LaHg<sub>2</sub> (space group P6/mmm, no. 191) by DFT-r2SCAN -> volume 26.5 A^3/atom; vs expt.: volume = 25.83 Å³/atom (diffraction)
CaNiGe (space group P213) by DFT-r2SCAN -> magnetic moment 0.00 μB per atom
Br1 Fe1 Mo1 O4 (space group Imm2, orthorhombic) by r²SCAN+U -> theoretical density 3.75 g cm⁻³, energy relative to competing phases 10 meV atom⁻¹
CsNi<sub>3</sub>In<sub>5</sub> (space group P6/mmm, no. 191) by DFT-r2SCAN -> magnetic moment 0.00 μB per atom
HfGeO<sub>4</sub> (space group I4<sub>1</sub>/amd, no. 141) by DFT-PBE -> volume 12.0 A^3/atom; vs expt.: HfGeO4 (I41/a): volume = 10.34 Å³/atom (diffraction)
ordered YW<sub>0.5</sub>Mo<sub>0.5</sub>N<sub>3</sub> (space group Pc, no. 7) by DFT-r2SCAN -> volume 12.1 A^3/atom
MgPd (space group P4/mmm, no. 123) by r²SCAN, from the elastic constants -> compressional wave speed in the polycrystal 4.75 km/s, shear-wave speed in the polycrystal 2.35 km/s, Θ<sub>D</sub> (elastic) 311 K
KLiPdS<sub>2</sub> (space group C2/m, no. 12) by r²SCAN+rVV10 -> E<sub>f</sub> -1.00 eV per atom
RbNiFeF<sub>6</sub> (space group Pmmm, no. 47) by r²SCAN+U -> volume 14.1 A^3/atom
barium hexafluorostannate (space group P6₃/mmc) by DFT-PBE -> magnetic moment 0.00 μB per atom
Cs<sub>2</sub>Ni<sub>3</sub>Se<sub>4</sub> (space group Fmmm, no. 69) by DFT-HSE06 -> calculated E<sub>gap</sub> 1.96 eV
UNbN2 (space group R-3m) by DFT-r2SCAN -> largest local moment 1.56 μ_B, μ<sub>0M</sub> 0.46 T, abs(P(E<sub>F</sub>)) 7 %, FM stabilisation energy against the most favourable competing order 23 meV per magnetic atom
LaAlH<sub>6</sub> (space group R-3m, no. 166) by r²SCAN+rVV10 -> calculated E<sub>gap</sub> 2.95 eV
double perovskite Sr<sub>2</sub>CrOsO<sub>6</sub> (space group Fm-3m, no. 225), transition: Curie by r²SCAN linear response, mean field -> mean-field Curie temperature from linear-response theory 850 K
MnCuAuAl (space group F-43m) by DFT-r2SCAN -> theoretical density 9.73 g cm⁻³, energy relative to competing phases 42 meV atom⁻¹, crystal binding energy relative to isolated atoms 3.82 eV per atom, N(E<sub>F</sub>) 0.34 per eV per atom
Eu<sub>2</sub>OsH<sub>6</sub> (space group Fm-3m, no. 225) by DFT-r2SCAN -> volume 11.7 A^3/atom